Computed values

formula, space group, system, method, remark, result, experimental value
niobium trisulphide-I, P1̄, -, r²SCAN+rVV10 and r²SCAN, -, hole-polaron mass m_pol 1.8 m_0, -
AgVO₃·H₂O, Pnma, "Mo_V center, at the chemical potential limit most favorable to the defect", r²SCAN+rVV10 with HSE06 band edges, -, defect formation energy at mid-gap 0.52 eV, -
Ba2Au, C2/m, -, r²SCAN+rVV10, -, total DOS at the Fermi energy 0.76 per eV per atom; Sommerfeld parameter γ from the bare DOS at E_F 5.37 mJ/(mol K²), -
Pt6AuAl, P4/mmm, 197Au Mössbauer spectrum, DFT (r2SCAN), -, ΔE_Q(Au) 0.31 mm/s; EFG V_zz (Au) 2.88 ×10²¹ V/m²; EFG asymmetry (Au) 0.00, -
rubidium gold hafnium telluride (RbAuHfTe₃), P2₁/m, -, r²SCAN+rVV10, -, EFG V_zz (Au) 3.87 ×10²¹ V/m²; EFG asymmetry (Au) 0.76, -
6H-barium metatitanate, -, "Tiᵢ center, at the chemical potential limit most favorable to the defect", r²SCAN with HSE06 band edges, "further charges may be stable; The perfect crystal gains by a distortion that a defect or a carrier set off in another calculation, so it is probably unstable at 0 K, and these numbers are for the undistorted form", defect formation energy at mid-gap -2.41 eV, -
lanthanum magnesium platinum oxide (La₂MgPtO₆), P2₁/c, "Ca_La center, at the chemical potential limit most favorable to the defect", r²SCAN with HSE06 band edges, further charges may be stable, E_form at the VBM (q = 0) 0.91 eV; E_form at the VBM (q = -1) 1.53 eV, -
rhodium copper antimonide (Rh₂CuSb), Fm3̄m, -, DFT (r2SCAN), elastically unstable, second-order elastic constant C11 154 GPa, -
amorphous Al₀.₉Y₀.₁O₁.₅/molybdenum disulfide monolayer, -, -, DFT (r2SCAN), a learned potential made the glass; this method failed its lab check, density ρ of the insulating film 3.251 g/cm³; optical permittivity of the dielectric 2.806, -
CrPdPt₃ intermetallic, C2/m, -, DFT (r2SCAN), -, EFG asymmetry (Pd) 0.29, -
La₂FeCo intermetallic, R3m, -, r²SCAN + spin-orbit coupling, -, orbital contribution to the Fe magnetic moment with spins oriented along the c axis 0.036 μB; orbital moment per Fe atom (M ∥ a) 0.032 μB, -
CsBeF3, Pnma, holes, HSE06 + spin-orbit coupling, "The holes are so heavy that they may hop rather than move in bands, which the calculation assumes", S at carrier concentration 1e+18 cm⁻³ and T = 600 K 840 μV K⁻¹; S at carrier concentration 1e+19 cm⁻³ and T = 600 K 641 μV K⁻¹; S at carrier concentration 1e+20 cm⁻³ and T = 600 K 443 μV K⁻¹; S at carrier concentration 1e+21 cm⁻³ and T = 600 K 245 μV K⁻¹, -
Ca8Pt2In, C2/m, -, DFT (r2SCAN), -, EFG V_zz (Pt) -4.63 ×10²¹ V/m²; EFG asymmetry (Pt) 0.78, -
Mo₅CrGa₂ intermetallic, P4̄m2, -, r²SCAN + spin-orbit coupling, -, orbital contribution to the Cr magnetic moment with spins oriented along the c axis 0.004 μB; orbital moment per Cr atom (M ∥ a) -0.004 μB, -
Ca3Ni8Au, R3m, -, DFT (r2SCAN), -, EFG V_zz (Au) -0.39 ×10²¹ V/m²; EFG asymmetry (Au) 0.00; absolute value of eQV_zz/h at the gold nucleus 5.16 MHz; highest Au NQR frequency 2.58 MHz, -
wurtzite indium monoantimonide, P6₃mc, Sb_In center, DD-RSH-CAM, -, (+2/+1) double donor level above the valence band 0.20 eV; (+2/+1) double donor level below the conduction band 0.25 eV; (+1/0) donor level above the valence band 0.39 eV; (+1/0) donor level below the conduction band 0.06 eV, -
BaCu2MnCl8, C2/m, -, r²SCAN+U+rVV10 shifted to the HSE06 gap, -, n(589 nm) 1.58, -
sodium calcium osmium oxide (Na₃Ca₃OsO₈), R3̄m, -, DFT (r2SCAN), -, average Bader volume of Na 8.5 Å3; average Bader volume of Ca 12.1 Å3; average Bader volume of Os 9.5 Å3; average Bader volume of O 16.7 Å3, -
SrSeO4, Cmcm, at 300 K, DFT (r2SCAN), -, a-axis lattice thermal conductivity 4.2 W/(m·K); lattice contribution to the b-axis thermal conductivity 4.8 W/(m·K); lattice thermal conductivity along [001] 3.8 W/(m·K), -
FePd₅Zn₄ intermetallic, P4/mmm, -, r²SCAN + spin-orbit coupling, -, MCA constant -0.41 MJ/m³; E_MCA -0.36 meV per magnetic atom, -
ordered Ta₀.₇₅Nb₀.₂₅S₂, R3̄m, -, r²SCAN+rVV10, -, T_vis of a 10 nm film 54 %, -
Fr2HgPoS, P21/m, -, r²SCAN+rVV10, -, EFG V_zz (Hg) 55.0 ×10²¹ V/m²; EFG asymmetry (Hg) 0.57; absolute value of eQV_zz/h at the mercury nucleus 515 MHz; highest Hg NQR frequency 271 MHz, -
CeCu₂Sn₂ intermetallic, P4/nmm, Mössbauer signal from 119Sn nuclei, DFT (r2SCAN), -, average isomer shift relative to CaSnO₃ or SnO₂ 1.80 mm/s, -
ScRhSi2, Pnma, holes, HSE06 + spin-orbit coupling, -, S at carrier concentration 1e+18 cm⁻³ and T = 900 K 7 μV K⁻¹; S at carrier concentration 1e+19 cm⁻³ and T = 900 K 7 μV K⁻¹, -
Sr₁₃Ca₂ intermetallic, P1̄, -, DFT (r2SCAN), -, magnetic moment per atom 0.02 Bohr magnetons per atom, -
I4/mmm Pt2Si(112) on P-421c Pd4Se(100), -, -, r²SCAN+rVV10, the work of separation and contact potential missed their lab checks, Φ(Pt₂Si) − Φ(Pd₄Se) 0.33 eV, -
V₆MnRh intermetallic, Amm2, -, DFT (r2SCAN), -, Θ_CW -1510 K, -
o-RuMoP, -, -, DFT (r2SCAN), -, lowest plasmon frequency 23.90 eV; width of the photon-energy range with hyperbolic dispersion 0.00 eV, -
ScNiPtGa intermetallic, P6̄m2, -, DFT (r2SCAN), -, EFG V_zz (Pt) -10.6 ×10²¹ V/m²; EFG asymmetry (Pt) 0.00, -
Sc2Ni2Au, P4/mbm, -, DFT (r2SCAN), -, EFG V_zz (Au) 33.7 ×10²¹ V/m²; EFG asymmetry (Au) 0.00; absolute value of eQV_zz/h at the gold nucleus 446 MHz; highest Au NQR frequency 223 MHz, -
barium lutetium oxide (Ba₃Lu₄O₉), R32, -, GW (G₀W₀@r²SCAN), -, calculated band gap E_g 5.21 eV, "Ba3Lu4O9 (R3): band gap = 5.64 eV (powder, diffuse reflectance)"
Ca₂CoIr₃ intermetallic, R3̄m, -, DFT (r2SCAN), -, EFG V_zz (Ir) -20.4 ×10²¹ V/m²; EFG asymmetry (Ir) 0.52; absolute value of eQV_zz/h at the iridium nucleus 402 MHz; highest Ir NQR frequency 210 MHz, -